Crystal & Symmetry & Case & Method & net magnetization [μB/atom] & measured \\
\hline
CoMnP & P-62m & ε_[1-100] = -0.75%, uniaxial & GGA-PBEsol & 1.0 & unstrained CoMnP (Pnma): saturation moment per atom 1.01 μB (powder, magnetization) \\
iron(III) tantalate (FeTaO$_4$) & F222 & ε_[100] = +1.6%, uniaxial & mBJ & 0.0 & - \\